Computed values

trigonal TiNb2N3 in P-3m1, trigonal by SevenNet-l3i5 (machine-learned potential) → elastic constant C44 113.1 GPa, Poisson's ratio (Hill average) 0.356, longitudinal speed of sound in a polycrystal 7.358 km/s, transverse speed of sound in a polycrystal 3.481 km/s, elastic Debye temperature 531.0 K
orthorhombic TiSnSi2O8 in Pmmm, orthorhombic by PBEsol → transverse speed of sound in a polycrystal 5.025 km/s, elastic Debye temperature 782.6 K
CuAl4 in Ccce, at 2.5 GPa by PBE → density of states within about 0.2 eV of the Fermi level 0.321 states/eV per atom
rhombohedral CdZn2S3 in R3, rhombohedral, under biaxial strain of -1% in the (0001) plane by Stillinger-Weber (force field) → energy relative to the unstrained cell 2.110 meV/atom, mean in-plane stress, positive in tension -1.570 GPa
orthorhombic ordered Ti0.25Zr0.75O2 in C222, orthorhombic by PBEsol → volume 13.5 Å³ per atom
Cs2SrV4O12 in P4/mmm by PBE+U → volume 19.5 Å³ per atom; vs experiment: volume = 18.40 Å³/atom (diffraction)
Pb2HfTiO6 in P4/mmm by PBEsol (remark: doubtful) → electron effective mass 0.74 electron masses
orthorhombic FeCoMnNi in Pmmm, orthorhombic, -1% uniaxial deformation along [100] by PBEsol → magnetic moment 1.03 μB per atom; vs experiment: unstrained FeCoMnNi (fcc, Fm-3m): saturation moment per atom = 0.19 μB (as-cast, not at 0 K)